Computed values

Al3GaAs3Sb [Cm], under biaxial strain of -1.5% in the (100) plane by hybrid DFT (HSE06) -> a-axis length 13.69 Å, lattice constant b 4.040 Å, length of lattice vector c 6.999 Å, mass per unit volume 4.329 g cm⁻³, mean nearest-neighbor separation 2.465 Å, shortest Al–neighbor distance in the first coordination shell 2.444 Å
β-tellurium trioxide, under biaxial strain of +1.2% in the (0001) plane by DFT (r2SCAN) -> a-axis length 4.995 Å, length of lattice vector c 12.96 Å, mass per unit volume 6.245 g cm⁻³, mean nearest-neighbor separation 1.916 Å, shortest Te–neighbor distance in the first coordination shell 1.916 Å, maximum first-shell Te–neighbour separation r_max 1.916 Å; vs measured: unstrained TeO3 (R-3c): a = 4.901, c = 13.03 Å (powder X-ray diffraction), density = 5.1 g/cm³
Hf2PbCaO6 [Imm2], under biaxial strain of +3% in the (100) plane by DFT (r2SCAN) -> a-axis length 5.661 Å, lattice constant b 8.297 Å, length of lattice vector c 5.921 Å, mass per unit volume 8.362 g cm⁻³, mean nearest-neighbor separation 2.188 Å, shortest Pb–neighbor distance in the first coordination shell 2.623 Å
In3BN4 [P-43m] by DFT (r2SCAN) -> a-axis length 4.641 Å, mass per unit volume 6.832 g cm⁻³, mean nearest-neighbor separation 1.836 Å, shortest B–neighbor distance in the first coordination shell 1.642 Å, maximum first-shell B–neighbour separation r_max 1.642 Å
1T-hafnium disulphide [P-3m1] by r2SCAN+D3(BJ) -> a-axis length 3.620 Å, length of lattice vector c 5.864 Å, mass per unit volume 6.055 g cm⁻³, mean nearest-neighbor separation 2.534 Å, avg. distance from Hf to its 6 NNs 2.534 Å; vs measured: a = 3.63, c = 5.86 Å (1T layered), density = 6.03 g/cm³ (hexagonal, theoretical density)
ZnCdSSe [P3m1] by hybrid DFT (HSE06) -> a-axis length 4.093 Å, length of lattice vector c 20.12 Å, mass per unit volume 4.928 g cm⁻³, mean nearest-neighbor separation 2.454 Å, shortest Cd–neighbor distance in the first coordination shell 2.527 Å, maximum first-shell Cd–neighbour separation r_max 2.656 Å
fluorite-type stannic oxide [Fm-3m] by hybrid DFT (HSE06) -> a-axis length 5.048 Å, mass per unit volume 7.784 g cm⁻³, mean nearest-neighbor separation 2.186 Å, avg. distance from Sn to its 8 NNs 2.186 Å; vs measured: SnO2 (tetragonal, hexagonal or orthorhombic): density = 6.95 g/cm³
Ga3In2P3Se3 [Pmm2] by DFT (r2SCAN) -> a-axis length 3.950 Å, lattice constant b 12.16 Å, length of lattice vector c 5.574 Å, mass per unit volume 4.767 g cm⁻³, mean nearest-neighbor separation 2.419 Å, avg. distance from Se to its 2 NNs 2.527 Å
Al2In3PAs4 [R3m] by DFT (r2SCAN) -> a-axis length 4.166 Å, length of lattice vector c 51.15 Å, mass per unit volume 4.725 g cm⁻³, mean nearest-neighbor separation 2.519 Å
1T-SnSe2 [P-3m1] by r2SCAN+D3(BJ) -> a-axis length 3.824 Å, length of lattice vector c 6.229 Å, mass per unit volume 5.822 g cm⁻³, mean nearest-neighbor separation 2.712 Å, avg. distance from Sn to its 6 NNs 2.712 Å; vs measured: a = 3.81, c = 6.14 Å (single crystal), density = 6.01 g/cm³ (trigonal)
SnSrK2S4 [I-42m] by DFT (r2SCAN) -> a-axis length 7.700 Å, length of lattice vector c 7.315 Å, mass per unit volume 3.161 g cm⁻³, mean nearest-neighbor separation 2.676 Å, shortest K–neighbor distance in the first coordination shell 3.179 Å, maximum first-shell K–neighbour separation r_max 3.850 Å
HfCu2Ba2S5 [C2/m] by DFT (r2SCAN) -> a-axis length 13.67 Å, lattice constant b 3.940 Å, length of lattice vector c 9.187 Å, mass per unit volume 5.534 g cm⁻³, mean nearest-neighbor separation 2.483 Å, angle β between the conventional lattice vectors a and c 116.1 deg
InCl [Cmcm], +0.75% biaxial strain in the (001) plane by DFT (r2SCAN) -> a-axis length 4.329 Å, lattice constant b 12.46 Å, length of lattice vector c 4.409 Å, mass per unit volume 4.198 g cm⁻³, mean nearest-neighbor separation 2.819 Å, shortest Cl–neighbor distance in the first coordination shell 2.819 Å; vs measured: unstrained InCl (red, Cmcm): density = 4.18 g/cm³ (298 K)
ZnCu2Sc3 [P4/mmm] by DFT (r2SCAN) -> a-axis length 3.268 Å, length of lattice vector c 9.808 Å, mass per unit volume 5.189 g cm⁻³, mean nearest-neighbor separation 2.813 Å
Au3Sr2Ge [R-3m], under biaxial strain of +0.75% in the (0001) plane by DFT (r2SCAN) -> a-axis length 5.888 Å, length of lattice vector c 13.71 Å, mass per unit volume 10.15 g cm⁻³, mean nearest-neighbor separation 2.998 Å, shortest Au–neighbor distance in the first coordination shell 2.848 Å, maximum first-shell Au–neighbour separation r_max 3.422 Å
NS2O [P-1], at 8 GPa by r2SCAN+D3(BJ) -> a-axis length 3.578 Å, lattice constant b 7.272 Å, length of lattice vector c 9.611 Å, mass per unit volume 2.805 g cm⁻³, mean nearest-neighbor separation 1.530 Å, shortest O–neighbor distance in the first coordination shell 1.469 Å
ordered GeS1.5Te0.5 [P3m1] by r2SCAN+rVV10 -> a-axis length 3.442 Å, length of lattice vector c 12.71 Å, mass per unit volume 4.699 g cm⁻³, mean nearest-neighbor separation 2.509 Å
VCrIr3Mn3 [P-6m2] by DFT (PBEsol) -> a-axis length 5.246 Å, length of lattice vector c 4.116 Å, mass per unit volume 14.29 g cm⁻³, mean nearest-neighbor separation 2.535 Å, shortest Cr–neighbor distance in the first coordination shell 2.514 Å, maximum first-shell Cr–neighbour separation r_max 2.623 Å
MgHgZn2Se4 [P-4m2], -1.5% biaxial strain in the (001) plane by hybrid DFT (HSE06) -> a-axis length 4.088 Å, length of lattice vector c 12.04 Å, mass per unit volume 5.542 g cm⁻³, mean nearest-neighbor separation 2.507 Å, shortest Mg–neighbor distance in the first coordination shell 2.561 Å, maximum first-shell Mg–neighbour separation r_max 2.561 Å
TiW2Si2C5 [R3m], uniaxial strain ε = +1% along [0001] by DFT (r2SCAN) -> a-axis length 3.142 Å, length of lattice vector c 41.91 Å, mass per unit volume 7.394 g cm⁻³, mean nearest-neighbor separation 1.950 Å, shortest Ti–neighbor distance in the first coordination shell 1.984 Å, maximum first-shell Ti–neighbour separation r_max 2.147 Å
BiSbV2O8 [P2] by DFT (r2SCAN) -> a-axis length 5.266 Å, lattice constant b 5.636 Å, length of lattice vector c 6.563 Å, mass per unit volume 4.831 g cm⁻³, mean nearest-neighbor separation 1.767 Å, angle β between the conventional lattice vectors a and c 98.36 deg
TaPd2Al [P4/mmm] by DFT (r2SCAN) -> a-axis length 2.886 Å, length of lattice vector c 7.232 Å, mass per unit volume 11.60 g cm⁻³, mean nearest-neighbor separation 2.664 Å, avg. distance from Pd to its 13 NNs 2.816 Å
Mn2V3TaTi4 [Amm2], uniaxial strain ε = +1% along [100] by DFT (r2SCAN) -> a-axis length 4.388 Å, lattice constant b 4.326 Å, length of lattice vector c 15.34 Å, mass per unit volume 7.245 g cm⁻³, mean nearest-neighbor separation 2.550 Å, shortest V–neighbor distance in the first coordination shell 2.485 Å
ordered Sn0.6Ge0.4S2 [P-3m1] by r2SCAN+rVV10 -> a-axis length 3.564 Å, length of lattice vector c 29.67 Å, mass per unit volume 4.181 g cm⁻³, mean nearest-neighbor separation 2.510 Å, shortest S–neighbor distance in the first coordination shell 2.457 Å, maximum first-shell S–neighbour separation r_max 2.545 Å